DFT results

Within GW (G0W0@PBE), zinc blende ZnSe is found to have a calculated smallest direct gap of 2.388 eV. Experiment gives it a band gap of 2.58 eV (sphalerite, at Γ).
VNbC2 (P-6m2) was studied in PBE, where its density of states within about 0.2 eV of the Fermi level equals 0.577 states/eV per atom and its mean Fermi velocity equals 4.444 10⁵ m/s.
rock-salt BaS (Fm-3m) was studied in r2SCAN, where its volume equals 33.1 Å³/atom. In experiments on BaS (Fm-3m), the volume is 32.58 Å³/atom (diffraction).
Within PBE0, ordered Cd0.5Hg0.5S (P3m1) (P = 2 GPa) is found to have a calculated smallest direct gap of 1.996 eV.
Within SCAN, perovskite KTaO3 is found to have a calculated smallest direct gap of 3.218 eV. Experimentally, it has a smallest direct gap of 4.15 eV (295 K, spectroscopic ellipsometry).
Rb4I3F (Pm-3m) was studied in LDA, where its bulk modulus equals 16 GPa.
Within PBEsol, zinc blende BeTe is found to have a hole mass (harmonic mean over directions) of 0.275 m_e, a shear modulus (Hill average) of 40.69 GPa, a Young's modulus (Hill average) of 99.64 GPa, an elastic constant C11 of 99.90 GPa and an elastic constant C12 of 40.50 GPa. In experiments on BeTe (F-43m), the C11 is 89 GPa (film, Raman frequencies of folded acoustic phonons).
ordered Sc0.5Al0.5N (R3m) (-0.8% axial strain in the [1-100] direction) was studied in LDA (remark: doubtful), where its hole mass (harmonic mean over directions) equals 2.232 m_e.
Within r2SCAN, MoW2 (Immm) is found to have a density of 15.80 g/cm³, a mean distance to the nearest neighbour of 2.641 Å, a lattice constant a of 2.656 Å, a lattice constant b of 4.614 Å, a lattice constant c of 7.954 Å and a mean distance from the W site to its 12 nearest neighbours of 2.866 Å.
Within PBEsol, Hf2CO (R3m) (at the lattice parameters of Hf2CN) (remark: doubtful) is found to have a mean Fermi velocity of 3.785 10⁵ m/s.
Within r2SCAN, ordered Sn0.25Si0.75 (P3m1) (-2.4% biaxial (0001) strain at constant perpendicular cell length) is found to have a mean distance to the nearest neighbour of 2.389 Å, a shortest distance from Sn to its first shell of neighbours of 2.493 Å and a longest distance from Sn to its first shell of neighbours of 2.579 Å.
B2 PdIn was studied in r2SCAN, where its volume equals 17.4 Å³/atom.
Within PBE+D3, MgGeN2 (P3m1) (+3% biaxial (0001) strain at constant perpendicular cell length) is found to have an energy relative to the unstrained cell of 20.93 meV/atom and a mean in-plane stress, positive in tension of 8.669 GPa.
Within PBEsol, BaSi (Cmcm) is found to have a volume of 30.0 Å³/atom. Measurements on BaSi (Cmcm) find a volume of 30.97 Å³/atom (diffraction).
Hg4TeS3 (P-43m) was studied in PBE, where its shear modulus (Hill average) equals 13.69 GPa, its Young's modulus (Hill average) equals 37.32 GPa, its highest zone-centre vibration of the computed cell equals 229.2 cm⁻¹, its energy of mixing from HgTe and HgS in the F-43m structure equals 22.56 meV/atom, its Poisson's ratio (Hill average) equals 0.363 and its longitudinal speed of sound in a polycrystal equals 2.963 km/s.
Within PBEsol, Ta6SnSb (Pm-3) is found to have a bulk modulus of 199 GPa.
Within PBE, fcc Ir (Fm-3m) (-1.5% biaxial strain in the (001) plane) is found to have a density of states within about 0.2 eV of the Fermi level of 0.924 states/eV per atom, a mean Fermi velocity of 7.856 10⁵ m/s, a Drude plasma energy (mean over directions) of 10.73 eV, a Drude plasma energy (in the basal plane) of 10.65 eV, a Drude plasma energy (along c) of 10.88 eV and a resistivity times mean free path, ρλ (mean over directions) of 3.655 10⁻¹⁶ Ω m². Experimentally, Ir (Fm-3m) has a product of resistivity and mean free path of 3.8 10⁻¹⁶ Ω m² (film, 295 K, by Fuchs' model, Fuchs-Sondheimer fit of resistivity against thickness).
Within PBEsol, KMgBi (P4/nmm) (remark: without LO-TO splitting) is found to have a top optical phonon of 249 cm-1.
Within PBEsol on HSE06 bands + SOC, wurtzite BP ((11-20) plane strained biaxially by +1.6%) is found to have a hole mobility at 300 K (normal to the strained plane) of 5702 cm²/(V s). As measured, unstrained BP (zincblende, F-43m) has a hole mobility of 500 cm²/(V s) (300 K, heavy holes).
Al3SbAs2 (I-4m2) was studied in PBEsol, where its bulk modulus equals 65 GPa.
Ti3NbN4 (Pm-3m) was studied in r2SCAN, where its bulk modulus equals 305 GPa.
Within PBEsol, ZrO2 (P42/nmc) (+3% uniaxial strain along [110], other dimensions held) is found to have a mean electron mass of 0.74 m_e.
Within r2SCAN, SnGe (F-43m) (-0.8% biaxial strain in the (001) plane) is found to have a volume of 28.5 Å³/atom.
NbW2 (I4/mmm) was studied in WC, where its density of states within about 0.2 eV of the Fermi level equals 0.393 states/eV per atom and its mean Fermi velocity equals 8.392 10⁵ m/s.
Zr2CN (P-3m1) was studied in PBE, where its calculated band gap equals 0.00 eV.
Within PBEsol, NaInSe2 (R-3m) ((0001) plane strained biaxially by -1.2%) is found to have an elastic constant C33 of 65.81 GPa, an elastic constant C44 of 23.44 GPa, an energy relative to the unstrained cell of 2.638 meV/atom, a mean in-plane stress, positive in tension of -1.291 GPa, a Poisson's ratio (Hill average) of 0.256 and a longitudinal speed of sound in a polycrystal of 3.928 km/s.
CdZnTe2 (P3m1) was studied in PBEsol, where its elastic constant C33 equals 86.47 GPa, its elastic constant C44 equals 14.57 GPa, its Poisson's ratio (Hill average) equals 0.329, its longitudinal speed of sound in a polycrystal equals 3.432 km/s, its transverse speed of sound in a polycrystal equals 1.731 km/s and its elastic Debye temperature equals 183.8 K.
AlB2-type YB2 (P6/mmm) was studied in PET-OMat-S (machine-learned potential), where its elastic constant C44 equals 163.5 GPa, its Poisson's ratio (Hill average) equals 0.130, its longitudinal speed of sound in a polycrystal equals 8.271 km/s, its transverse speed of sound in a polycrystal equals 5.395 km/s and its elastic Debye temperature equals 767.2 K.
CsO (Immm) ((001) plane strained biaxially by -1.2%) was studied in PBEsol, where its energy relative to the unstrained cell equals 1.474 meV/atom and its mean in-plane stress, positive in tension equals -0.637 GPa.
CaGe (Cmcm) was studied in PBEsol, where its density of states within about 0.2 eV of the Fermi level equals 0.439 states/eV per atom, its Drude plasma energy (mean over directions) equals 3.240 eV and its resistivity times mean free path, ρλ (mean over directions) equals 24.41 10⁻¹⁶ Ω m².
antifluorite Li2Se (Fm-3m) was studied in r2SCAN, where its calculated band gap equals 3.48 eV.
HfTaN2 (P-6m2) (at the lattice parameters of HfMoN2) was studied in PET-OMAD-S (machine-learned potential), where its lowest optical phonon at the zone centre (negative if imaginary) equals 123.0 cm⁻¹.